* sillenite Bi12SiO20: LDA cell volume per atom 14.9 Å³/atom; vs experiment: volume = 15.63 Å³/atom (diffraction)
* A15 V3Sn: revPBE+D3 magnetic moment 0.00 Bohr magnetons per atom